Computed values

SnZrO4 in Cmmm, No. 65
functional: DFT-r2SCAN
E_f: -2.77 eV/atom

Nb11Ta7Te24 in P2/m, No. 10
functional: rev-vdW-DF2
remark: the magnetic order is undecided
magnetic moment per atom: 0.01 μB per atom

NbAgCs2Se4 in Fddd, No. 70
functional: r2SCAN+rVV10
crystal density: 4.71 g/cm^3
formation energy with respect to competing phases: -24 meV per atom
cohesive energy: 3.91 eV/atom

ordered Zr0.5Ti0.5O2 in Pca2_1, No. 29
functional: DFT-HSE06
calculated energy gap: 4.77 eV
experimental value: Zr0.5Ti0.5O2 (alloy, Pbcn): band gap 3.65 eV (diffuse reflectance at room temperature)

W2FeO6 in Immm, No. 71
functional: DFT-r2SCAN
cell volume per atom: 11.7 Å^3/atom

LiBa2InTe3 in P-3m1
functional: DFT-HSE06
calculated minimum direct band gap: 1.79 eV
calculated SOC-corrected band gap: 1.35 eV

MgIn2P4 in I-42d
functional: DFT-HSE06
calculated minimum direct band gap: 1.86 eV

Se2S in P2_1/c, No. 14, temperature: 900, bands: hse06, carriers: electrons, doping: 19
functional: phonons at Γ and the response to a field (r2SCAN)
εs (AMSET input): 6.4
effective phonon energy for polar optical scattering: 6 meV